1. tetragonal ordered As0.5Sb0.5Ta0.25Nb0.75Ge [I4mm]: r2SCAN+rVV10 DOS within ~0.4 eV of EF 0.243 states/eV per atom
2. orthorhombic AuAg9In2 intermetallic [Cmmm]: r2SCAN DOS within ~0.4 eV of EF 0.277 states/eV per atom
3. rhombohedral In [R-3m]: PBE+D3(BJ) DOS within ~0.4 eV of EF 0.420 states/eV per atom
4. monoclinic niobium titanium vanadium selenide (Nb2TiVSe8) [C2/m]: WC DOS within ~0.4 eV of EF 0.600 states/eV per atom, spin polarization near EF 26.02 %, highest spin magnetic moment among all atomic sites 1.289 μ_B
5. CuAl2-type CrSb2, AFM, alternating (001) planes: PBE DOS within ~0.4 eV of EF 0.906 states/eV per atom, highest spin magnetic moment among all atomic sites 2.762 μ_B, energy relative to the FM-initialized state 176.8 meV per Cr atom [observed: CrSb2 (Pnnm): ordered moment = 1.94 μB (for Cr, by neutron diffraction)]
6. W3ReSe6Te2 [Pmm2]: PBE+D3(BJ) DOS within ~0.4 eV of EF 0.230 states/eV per atom
7. hexagonal Ni7Al2Ga2 intermetallic [P-6m2], -2% equibiaxial strain in (0001): PBE DOS within ~0.4 eV of EF 0.594 states/eV per atom, E(ε) − E(0) 12.05 meV per atom, mean in-plane stress σ∥ (positive = tensile) -7.914 GPa
8. trigonal Mn5Pd intermetallic [P-3m1]: PBEsol DOS within ~0.4 eV of EF 1.350 states/eV per atom